rev-vdW-DF2 gives PdHF6 (C2/m) (+1.5% biaxial strain in the (001) plane) a volume of 12.3 Å³ per atom.

PBEsol gives Y4SeO2 (R-3m) a volume of 18.9 Å³ per atom.

LDA predicts that NiAs-type barium oxide has a mean electron mass of 0.51 electron masses. When BaO (phase not stated) is measured, the electron mass is 0.59 m_e (600 K, Hall mobility).

LDA predicts that Ta₂CrMn₃ (R3̄m, #166) (120° spin structure) (remark: doubtful) has a volume of 12.6 Å³ per atom.

PBEsol+DMFT predicts that Hf₂V₃Rh (R3̄m, #166) has a largest lasting moment of a d shell in the paramagnet of 0.199 μB, a largest instantaneous moment of a d shell of 1.915 μB and a mass enhancement of the quasiparticles of 1.222.

r²SCAN predicts that PdNiSi (P4/nmm) has a bulk modulus of 201 GPa.

r²SCAN gives plutonium (Fm3̄m, #225) (remark: not the ground state; doubtful) a volume of 30.0 Å³ per atom. Experiment gives Pu (P21/m) a volume of 20.03 Å³/atom (diffraction).

r²SCAN+rVV10 predicts that HfW₄Se₁₀ (P3̄m1, #164) has a volume of 21.5 Å³ per atom.

TM gives Ba2SrFe3O9 (P-3m1) (+2.25% shear strain between [11-20] and [1-100]) a net moment of 0.72 μB per atom.

LDA predicts that Ca₂MnO₃ (Immm, #71) (+3.6% uniaxial deformation along [010]) (remark: doubtful) has a hole mass (harmonic mean over directions) of 5.572 m_e.

r²SCAN predicts that Pt5Co2Sn (I4/mmm) has a volume of 14.9 Å³ per atom.

HSE06 gives Al₅P₂Bi₃ (Imm2, #44) (at the lattice parameters of Al₅P₂Sb₃) a theoretical smallest direct gap of 0.358 eV.